First-principles data

Crystal & Symmetry & System & Theory & Result & observed \\
\hline
InBa2NbO6 & P4/mmm & at 3 GPa & r2SCAN & lattice parameter a 4.120 Å; c lattice constant 8.366 Å; crystallographic density D$_x$ 6.765 g/cm3; avg. NN distance r$_{NN}$ 2.173 Å; minimum first-shell distance around Ba 2.831 Å; longest Ba bond length in the first coordination shell 3.044 Å & - \\
Ga3TeS2 & - & sheet, +3% uniaxial strain in its plane, at right angles to a shortest lattice vector & PBE & lattice parameter a 3.796 Å; cell parameter along the b axis 20.25 Å; avg. NN distance r$_{NN}$ 2.445 Å; separation of the outermost nuclei along the surface normal 5.307 Å; minimum first-shell distance around S 2.393 Å; longest S bond length in the first coordination shell 2.415 Å & - \\
ReMo$_3$S$_8$ & Imm2 & -1% biaxial strain in the (010) plane & PBE+D3(BJ) & lattice parameter a 3.102 Å; cell parameter along the b axis 24.20 Å; c lattice constant 5.398 Å; crystallographic density D$_x$ 5.986 g/cm3; avg. NN distance r$_{NN}$ 2.388 Å; minimum first-shell distance around Re 2.371 Å & - \\
CoNi7Si4 & P-3m1 & at 10 GPa & PBE & lattice parameter a 3.853 Å; c lattice constant 9.788 Å; crystallographic density D$_x$ 7.680 g/cm3; avg. NN distance r$_{NN}$ 2.300 Å; minimum first-shell distance around Co 2.451 Å; longest Co bond length in the first coordination shell 2.570 Å & - \\
Ni$_5$Ir$_3$Ge$_2$Si$_6$ & Pm & +1% biaxial strain in the (001) plane & PBE & lattice parameter a 5.343 Å; cell parameter along the b axis 3.516 Å; c lattice constant 11.69 Å; crystallographic density D$_x$ 8.948 g/cm3; avg. NN distance r$_{NN}$ 2.351 Å; minimum first-shell distance around Ni 2.286 Å & - \\
Ga4Sb3N & P-43m & - & r2SCAN & lattice parameter a 5.734 Å; crystallographic density D$_x$ 5.798 g/cm3; avg. NN distance r$_{NN}$ 2.293 Å & - \\
MgCaSrBaSi$_2$O$_8$ & P3m1 & +1.5% uniaxial strain along [0001] & PBE & lattice parameter a 5.513 Å; c lattice constant 7.083 Å; crystallographic density D$_x$ 4.218 g/cm3; avg. NN distance r$_{NN}$ 1.861 Å; minimum first-shell distance around Si 1.617 Å; longest Si bond length in the first coordination shell 1.658 Å & - \\
α-silver(II) fluoride & Pbca & - & r2SCAN+D3(BJ) & lattice parameter a 5.198 Å; cell parameter along the b axis 5.637 Å; crystallographic density D$_x$ 5.935 g/cm3; avg. NN distance r$_{NN}$ 2.089 Å; minimum first-shell distance around F 2.089 Å; longest F bond length in the first coordination shell 2.093 Å & a = 5.568, b = 5.831, c = 5.101 Å (orthorhombic Pbca, single crystal, single-crystal X-ray diffraction, on the paper's own axes), density 5.942 g/cm³ (293 K) \\
Co$_3$Nd$_2$Si$_5$ & Ibam & - & PBE & lattice parameter a 9.649 Å; cell parameter along the b axis 11.45 Å; c lattice constant 5.669 Å & - \\
GdY2Ni3Ga & Cmcm & - & PBE+U & lattice parameter a 4.115 Å; cell parameter along the b axis 9.892 Å; c lattice constant 13.23 Å & - \\
MoW$_2$ & P$\bar{3}$m1 & - & PBEsol & lattice parameter a 4.453 Å; c lattice constant 2.726 Å; crystallographic density D$_x$ 16.44 g/cm3; avg. NN distance r$_{NN}$ 2.725 Å; minimum first-shell distance around W 2.725 Å; longest W bond length in the first coordination shell 2.731 Å & - \\
MoTiN$_2$ & P$\bar{6}$m2 & at 3 GPa & PBE & lattice parameter a 2.859 Å; c lattice constant 5.566 Å; crystallographic density D$_x$ 7.243 g/cm3; avg. NN distance r$_{NN}$ 2.150 Å; minimum first-shell distance around Mo 2.141 Å; longest Mo bond length in the first coordination shell 2.141 Å & - \\
Si3C2Ge & P3m1 & at 3 GPa & rev-vdW-DF2 & lattice parameter a 3.009 Å; c lattice constant 20.59 Å; crystallographic density D$_x$ 3.721 g/cm3; avg. NN distance r$_{NN}$ 1.968 Å; minimum first-shell distance around Ge 2.479 Å; longest Ge bond length in the first coordination shell 2.520 Å & - \\
W4S7Se & P3m1 & +0.5% biaxial strain in the (0001) plane & PBE+D3(BJ) & lattice parameter a 3.185 Å; c lattice constant 24.39 Å; crystallographic density D$_x$ 8.053 g/cm3; avg. NN distance r$_{NN}$ 2.422 Å; minimum first-shell distance around W 2.406 Å; longest W bond length in the first coordination shell 2.527 Å & - \\
Zn$_2$GeSiN$_4$ & P2$_1$ & -3% biaxial strain in the (001) plane & PBEsol & lattice parameter a 5.184 Å; cell parameter along the b axis 4.949 Å; c lattice constant 6.484 Å; crystallographic density D$_x$ 5.740 g/cm3; avg. NN distance r$_{NN}$ 1.826 Å; minimum first-shell distance around Ge 1.833 Å & - \\
Ti$_2$NbMoO$_8$ & C2/m & at 8 GPa & PBEsol & lattice parameter a 9.368 Å; cell parameter along the b axis 5.767 Å; c lattice constant 4.670 Å; crystallographic density D$_x$ 5.432 g/cm3; avg. NN distance r$_{NN}$ 1.945 Å; minimum first-shell distance around Mo 1.958 Å & - \\
Fe6GaSn & P4/mmm & - & PBEsol & lattice parameter a 3.701 Å; c lattice constant 7.229 Å; crystallographic density D$_x$ 8.777 g/cm3; avg. NN distance r$_{NN}$ 2.549 Å; minimum first-shell distance around Sn 2.617 Å; longest Sn bond length in the first coordination shell 2.649 Å & - \\
GeSi$_2$O$_6$ & C2 & +0.5% biaxial strain in the (001) plane & PBE & lattice parameter a 8.851 Å; cell parameter along the b axis 5.030 Å; c lattice constant 5.565 Å; crystallographic density D$_x$ 3.013 g/cm3; avg. NN distance r$_{NN}$ 1.645 Å; minimum first-shell distance around Ge 1.752 Å & - \\
Bi$_4$PO$_4$Cl & C2/m & - & PBE & lattice parameter a 12.60 Å; cell parameter along the b axis 3.880 Å; c lattice constant 8.140 Å; crystallographic density D$_x$ 8.241 g/cm3; avg. NN distance r$_{NN}$ 2.399 Å; β (conventional cell) 102.0 degrees & - \\
GaInSc$_3$N$_5$ & Cm & +2.4% biaxial strain in the (001) plane & PBEsol & lattice parameter a 10.73 Å; cell parameter along the b axis 3.236 Å; c lattice constant 7.679 Å; crystallographic density D$_x$ 5.634 g/cm3; avg. NN distance r$_{NN}$ 2.176 Å; minimum first-shell distance around Sc 2.149 Å & - \\
GaAl2P2As & Imm2 & - & PBE & lattice parameter a 3.947 Å; cell parameter along the b axis 11.84 Å; c lattice constant 5.580 Å; crystallographic density D$_x$ 3.318 g/cm3; avg. NN distance r$_{NN}$ 2.399 Å & - \\
GaAgCaSb$_2$ & P3m1 & - & PBEsol & lattice parameter a 4.527 Å; c lattice constant 7.360 Å; crystallographic density D$_x$ 5.862 g/cm3; avg. NN distance r$_{NN}$ 2.799 Å; minimum first-shell distance around Ga 2.683 Å; longest Ga bond length in the first coordination shell 2.810 Å & - \\
V$_2$TiHfO$_8$ & Cm & - & PBEsol & lattice parameter a 10.55 Å; cell parameter along the b axis 3.855 Å; c lattice constant 7.475 Å; crystallographic density D$_x$ 5.359 g/cm3; avg. NN distance r$_{NN}$ 1.862 Å; β (conventional cell) 111.6 degrees & - \\
CoNi2Cu2 & R3m & - & PBEsol & lattice parameter a 2.467 Å; c lattice constant 30.50 Å; crystallographic density D$_x$ 9.404 g/cm3; avg. NN distance r$_{NN}$ 2.446 Å; minimum first-shell distance around Cu 2.467 Å; longest Cu bond length in the first coordination shell 2.519 Å & - \\